First-principles data

At the BEEF-vdW level, the (110) surface of Ru2NiGeSi2 (space group P4/mmm) (4.2 Å film) shows a work function of 5.0 eV.

According to HSE06, a (110)-oriented surface of RuCo4Ni3 (space group Pmm2) (8.1 Å film) (remark: doubtful) has a work function of 4.6 eV.

At the PBEsol level, a (10-10)-oriented surface of V4Au2CN (space group P-3m1) (12.6 Å film) shows a work function of 3.8 eV.

According to optB88-vdW, a (010)-oriented surface of LaPdGa2Si (space group Imm2) (12.6 Å film) has a work function of 4.0 eV.

At the optB88-vdW level, a (10-11)-oriented surface of PtCu6 (space group R-3m) (3.5 Å film) shows a work function of 4.8 eV.

According to HSE06, the (101) surface of MgTi2Pt2 (space group P4/mbm) (9.6 Å film) has a work function of 3.7 eV.

According to PBEsol, the (010) surface of Sc6SiSe3S2 (space group C2/m) (16.8 Å film) has a work function of 3.0 eV.

At the HSE06 level, a (11-20)-oriented surface of SrMgCu2Zn2 (space group P-3m1) (6.4 Å film) shows a work function of 3.3 eV.

According to LDA, a (11-20)-oriented surface of TiMoC (space group R3m) (4.5 Å film) has a work function of 3.9 eV.

At the PBEsol level, the (10-10) surface of WMoC (space group P-3m1) (5.3 Å film) shows a work function of 3.9 eV.

According to PBEsol, a (311)-oriented surface of L12 TiPd3 (4.7 Å film) has a work function of 4.5 eV.

According to PBEsol, the (100) surface of AgCu7 (space group I4/mmm) (3.7 Å film) has a work function of 4.7 eV.

At the PBEsol level, a (100)-oriented surface of CaPtPdGa2 (space group P4/nmm) (6.1 Å film) shows a work function of 3.8 eV.

At the WC level, a (100)-oriented surface of SrMg2In6 (space group Immm) (8.9 Å film) shows a work function of 3.4 eV.

At the HSE06 level, a (100) thin film of MgAgCu2 (about 10 Å thick ({110} on the underlying tetragonal axes), with Pd for the outermost Ag) (remark: doubtful) shows a work function of 3.9 eV.

According to r2SCAN, a (001)-oriented surface of MgZnGa (space group C2/m) (14.8 Å film) has a work function of 3.8 eV.

According to BEEF-vdW, a (110)-oriented surface of Ni5As2 (space group Ibam) (10.3 Å film) has a work function of 4.8 eV.

When TiTe2 (1T-CdI2 type, P-3m1) is measured, the work function is 5.5 eV ((001) face, very-low-energy electron diffraction). According to r2SCAN+D3(BJ), a sheet of TiTe2 (space group P63mc) (1 layer) has a work function of 4.9 eV.

According to HSE06, a (100)-oriented surface of TaNiSi (space group Pnma) (12.3 Å film) has a work function of 4.9 eV.

According to r2SCAN, a (110)-oriented surface of Sn2SSe2Te (space group Imm2) (16.3 Å film) has a work function of 4.9 eV.

At the PBEsol level, the (001) surface of CaMg4Au2 (space group P42/mnm) (4.4 Å film) (remark: doubtful) shows a work function of 3.6 eV.

According to PBEsol, a neutral Br vacancy (next to 3 Ge) in a sheet of PbGe2Br6 (27-atom cell) has a work function of 4.7 eV.

At the r2SCAN+SOC level, a (001)-oriented surface of TaAsTe (space group Immm) (6.4 Å film) shows a work function of 4.8 eV.

At the HSE12s level, a (010)-oriented surface of Ba2Ir2BGe2 (space group C2/m) (10.7 Å film) shows a work function of 3.5 eV.